dissociation of adsorbed CH2CHC into adsorbed CHCHC and adsorbed H on the Si-terminated (021) surface of C49-TiSi2 (indexed with a < c < b) / rev-vdW-DF2 (remark: not checked against measurements) / reaction energy at infinite separation of the adsorbed species: -0.24 eV
non-crystalline HfO2 carrying 6.7 OH per nm² of surface, Cl atom (in Cl4MoO; bonded to Mo; one of 3 alike) of reacted MoOCl4 (split into Cl3MoO (on O) and Cl (on Hf)), surface coverage 0.84 nm⁻² / r2SCAN ΔSCF on r2SCAN+rVV10 geometries (remark: not checked against measurements; one small patch, and a learned potential made the glass; other products may be lower) / initial-state contribution to the Cl 2p3/2 core-level shift relative to Cl bonded to Mo in gas-phase MoOCl4: -1.88 eV
InGaZnO4 in the amorphous phase, Ga atom (bonded to 4 O; 3.07 Å from the defect) at an O vacancy holding one H (charge +1; as H on metal; the missing O was bonded to 1 In, 1 Ga and 2 Zn; nearest metals Ga at 2.0 Å, Zn at 2.2 Å, Zn at 2.4 Å, In at 3.0 Å and Ga at 3.1 Å) / DFT (r2SCAN) (remark: such values missed their lab check; a learned potential made the glass) / ⁷¹Ga QCC (C_Q): -14.5 MHz / electric field gradient asymmetry parameter: 0.38
clean Mo(110) surface, Cl atom (bonded to 3 Mo of the surface; one of 4 alike) of reacted SnCl4 (split into Sn (on Mo) and 4 × Cl (on Mo)), surface coverage 0.89 nm⁻² / RPBE ΔSCF on r2SCAN+rVV10 geometries (remark: its lab check passed, but had no case like this; other products may be lower) / BE(Cl 2p3/2) relative to the Fermi edge with single-line experimental calibration: 199.39 eV
amorphous oxide of Ga and Zn in the atomic ratio 1:5, Zn atom (with a share of the trapped electrons; neighbours O at 1.95 and 2.11 Å; H at 2.01 Å; nearest metal Ga at 2.39 Å; 1.44 Å from the defect) at an O vacancy holding one H (charge -1; as H on metal; the missing O was bonded to 1 Ga and 3 Zn; nearest metals Zn at 1.4 Å, Zn at 1.9 Å, Zn at 2.0 Å, Ga at 2.3 Å and Zn at 3.3 Å) / DFT (r2SCAN) (remark: a learned potential made the glass; it may ionize in a larger cell; metals trap two of the electrons, and in HSE06 such forms are almost never as stable as charge +1) / defect-induced increase in the s-electron population of the atom's sphere: 0.14
an isolated pair of neutral I and Xe atoms, lowest electronic state found, head-on collision, by centre-of-mass energy / scalar-relativistic LDA (remark: not checked against measurements) / internuclear separation at closest approach for E = 1000 eV: 0.750 Å / internuclear separation at closest approach for E = 3000 eV: 0.537 Å
Ar + Ru system (two neutral atoms in free space), lowest-energy state found, zero impact parameter, as a function of c.m. collision energy / scalar-relativistic MP2 (remark: not checked against measurements; less sure, as one determinant describes the pair poorly) / internuclear separation at closest approach for E = 1 eV: 2.166 Å
non-crystalline Al2O3 with 7.2 surface OH groups per square nanometer, reaction O-H* + butanal → O-(butanal·H)*, 1.11 nm² surface unit cell / optB88-vdW//r2SCAN+rVV10 (remark: not checked against measurements; includes a surface proton's move; one patch of a glass that a learned potential made; other bonds change too; the slab has a lower form) / ΔEr for forming the adsorbed products from the non-interacting reactants: -0.28 eV
cubic MgO (magnesium oxide) (Fm-3m), V_Mg defect, charge +1, spin 3/2, about C2v symmetry, nucleus: O with 5 Mg at 2.12 to 2.23 Å, with the most spin, mean of 2 alike / r2SCAN on HSE06 geometries (remark: HSE06, which gave the structure, may spread the hole too far; in a test radical the isotropic part was over 25% off the all-electron value) / ¹⁷O isotropic hyperfine coupling constant: -25.8 MHz / anisotropic part b of the ¹⁷O hyperfine interaction (A∥ = a_iso + 2b): -30.3 MHz
gas-phase dissociation CH2=CMeCOOMe⁺ → CH3C(CH2)CO2 + CH3⁺, parent molecule: methyl methacrylate / ωB97M-V//ωB97X-D3(BJ) (remark: not checked against measurements) / dissociation energy (T = 0 K): 4.10 eV
TiN (100), bare, tricarbonyl(trimethylenemethane)ruthenium adsorbed on a full inhibitor layer of ethanol (bound by EtOH → C2H5O* + ½ H2; 6.7 per nm²), less one molecule per cell,, 1.78 nm² surface unit cell / rev-vdW-DF2//r2SCAN+rVV10 (remark: not checked against measurements) / E_ads of the molecule (negative = bound): -0.50 eV
Cl on O's site in amorphous In-Ga-Zn oxide (In:Ga:Zn = 1:1:4), mean over sites, Fermi level at the conduction band minimum, against ½Cl2 and ½O2 / DD-PBE0 (remark: a learned potential made the glass; not checked against measurements) / ΔEf (charge +1): 1.85 eV
Al(C2H5)2Cl adsorbate on Al3Ta(110), Al-terminated / rev-vdW-DF2 (remark: some starts fell apart, so it may be short-lived) / shortest bond between an Al atom of the adsorbate and an Al atom of the surface: 2.72 Å / smallest bond length between Al of the adsorbate and Ta of the surface: 2.76 Å / smallest bond length between C of the adsorbate and Al of the surface: 2.12 Å / smallest bond length between Cl of the adsorbate and Al of the surface: 2.40 Å / d_max(Al-C) within the adsorbate: 2.44 Å / length of the longest C-C bond within the adsorbed species: 1.54 Å
cubic Ru (ruthenium) (Fm-3m), (100) surface plane, slab thickness 17.0 Å, relaxed 1×1 surface cell, interlayer spacing at the cut 1.89 Å / DFT (r2SCAN) (remark: r2SCAN probably overstates the clean faces' magnetism) / work function φ: 4.89 eV; vs experimental value: Ru (hcp, P63/mmc): work function 5.1 eV ((100) face)
silicon dangling bond (three carbon neighbors) with added fluorine near the interface between Al2O3 and the (0001) face of 4H-SiC, distance from interface 1 0.9 Å, within 4H-SiC, (0001) Si-face in contact with Al2O3 / HISS (remark: one site in one model; the site was built around H, so may be tight; a lower structure may be missing; not checked against measurements) / E_bind of F (isolated-atom reference, positive = stable against loss of the atom), same charge 0 with and without the atom: 6.69 eV / binding energy with respect to free atomic fluorine (positive when bound) for EF at the valence band edge of 4H-SiC: 4.72 eV / F binding energy relative to the gas-phase atom (positive when bound, EF midway between the VBM and CBM of 4H-SiC): 6.56 eV / BE w.r.t. free F atom (positive = bound, EF at 4H-SiC CB edge): 6.06 eV
gaseous ZrOBr⁻, singlet, anion of: bromooxozirconium / ωB97M-V//ωB97X-D3(BJ) (remark: spin-contaminated) / singlet–triplet splitting ΔEST (triplet minus singlet, no ZPE): 0.24 eV
amorphous oxide of In and Ga in the atomic ratio 3:1, O atom (bonded to 2 In and 1 Ga at 1.87 to 2.12 Å) (the higher in coupling of 2 such), quenched structure 1, no defects / HSE06 on r2SCAN geometries (remark: such values missed their lab check; a learned potential made the glass) / ¹⁷O quadrupolar coupling constant C_Q: 5.81 MHz
H interstitial in amorphous Ga-Zn-O (Ga:Zn = 1:2), structure 5, 156 atoms per cell, EF = EC, μ = ½E(H2) / DFT (r2SCAN) (remark: a learned potential made the glass; not checked against measurements) / formation energy at the most stable site in charge state +1: -0.83 eV / minimum E_form over sites (q = -1, non-hydride structures omitted at q = -1): -0.10 eV
decomposition of adsorbed SiOC(CH3)(CHC(CH3)(O)) to adsorbed acetylacetonate and adsorbed atomic silicon on the (111) surface of rhodium, acac: acetylacetonate / RPBE//rev-vdW-DF2 / reaction barrier measured from the adsorbed reactant: 0.80 eV
the product complex of the gas-phase silylation Cu(acac)2 + SiH4 → Cu(SiH3)(acac) + Hacac, doublet; Hacac: acetylacetone (enol), acac: acetylacetonate / ωB97X-D3(BJ) / H–O distance (bond formed in the reaction): 1.00 Å / hydrogen-oxygen bond order from Mayer analysis for the bond that the reaction forms: 0.90
gas-phase dissociative electron attachment e⁻ + Ta(OEt) → Ta⁻ + OEt / B2GP-PLYP-D3(BJ)//ωB97X-D3(BJ) (remark: not checked against measurements; spin-contaminated; an atom's spin-orbit lowering may be too small; a structure keeps a stray imaginary mode) / thermodynamic threshold energy at 0 K: 4.59 eV
amorphous oxide of In and Ga in the atomic ratio 1:2, O atom (neighbours Ga at 1.85 Å (which has 4 O), In at 2.09 Å (6 O), In at 2.14 Å (5 O)), quenched structure 1, no defects / DFT (r2SCAN) (remark: not checked against measurements; a learned potential made the glass) / O 1s BE shift (initial state only) vs. mean O BE of the defect-free film: 0.01 eV
orthorhombic NiSi (nickel monosilicide) (Pnma), cleavage fracture on (001) planes, isostructural with MnP, b axis shortest and c longest, split between layers 0.93 Å apart to give two silicon-terminated surfaces / PBEsol on rescaled r2SCAN geometries (remark: not checked against measurements) / relaxed work of separation W_sep in the 1×1 surface cell (both surfaces combined): 4.29 J m⁻² / ideal work of separation W_sep to create two unrelaxed surfaces: 4.53 J m⁻² / σ_max of the rigid traction–separation curve (estimated at the r²SCAN peak position): 30.9 GPa
H interstitial close to the Si(001)/Si3N4 interface, 0.5 Å into Si, measured from interface 1, 1 N bonds (q = +1), 2 Si bonds (q = -1) / hybrid DFT (HSE06) (remark: one site in one model; one charge is only metastable; this method missed its lab check) / +1/-1 CTL with respect to the VBM of Si: 1.21 eV / E_CBM(Si) − ε(+1/-1): -0.08 eV / (+1/-1) charge transition level above the VBM of amorphous Si3N4: 2.72 eV / thermodynamic transition level (+1/-1), energy below the conduction band minimum of amorphous Si3N4: 1.72 eV